crystal  symmetry  case  method  remark  energy of formation [eV per atom]  measured
epsilon-TiH2  -  -  DFT-PBE  doubtful: it includes the strain energy of another functional's geometry  -0.49  formation enthalpy -144.3 kJ/mol, or -0.4985 eV/atom (298.15 K)
CuAu-ordered CuInS2  P-4m2  -  PBE+D3(BJ)  doubtful: it includes the strain energy of another functional's geometry  -0.54  CuInS2 (I-42d): formation enthalpy -222 kJ/mol (give or take 0.034, from 902 to 1,110 K, by Knudsen-cell mass spectrometry)
K2PtSeS  Pmmn  (2,2) superlattice  DFT (LDA)  -  -0.99  -
In2BiSbSe4  C2/m  -  DFT-PBEsol  -  -0.33  -
Li2AgBi  F-43m  -  revTPSS  doubtful: it includes the strain energy of another functional's geometry  -0.34  -
TiPtSi2  Pmn21  -  LAK  -  -0.55  -
Hf2S2SeTe  Cm  -  r²SCAN+D3(BJ)  -  -1.56  -
CuPt-ordered InAs0.5Sb0.5  -  -  DFT-PBEsol  -  -0.11  -
MgCdSi2P4  I-4  -  WC  doubtful: it includes the strain energy of another functional's geometry  -0.32  -
WSiC2  I-42d  -  DFT (LDA)  doubtful: it includes the strain energy of another functional's geometry  0.44  -
LiMgAs  P4/nmm  -  DFT-PBE  doubtful: it includes the strain energy of another functional's geometry  -0.68  -
Sn4S2SeTe  Pm  -  DFT-PBE  doubtful: it includes the strain energy of another functional's geometry  -0.32  -
MgSn2Br6  P-31m  -  PET-OMat-S+D3(BJ) (machine-learned potential)  -  -1.23  -
paraelectric LiTaO3  -  -  DFT-PBE  doubtful: it includes the strain energy of another functional's geometry  -2.69  LiTaO3 (rhombohedral, R3c): formation enthalpy -1416 kJ/mol (powder, 298 K, oxide melt solution calorimetry with thermochemical cycle)
Cu2AlInO4  P3m1  (1,1) superlattice  DFT-PBE  -  -1.24  -
rock salt ZrN  -  -  DFT-PBEsol  -  -1.97  formation enthalpy -87 kcal/mol, or -1.89 eV/atom (298 K)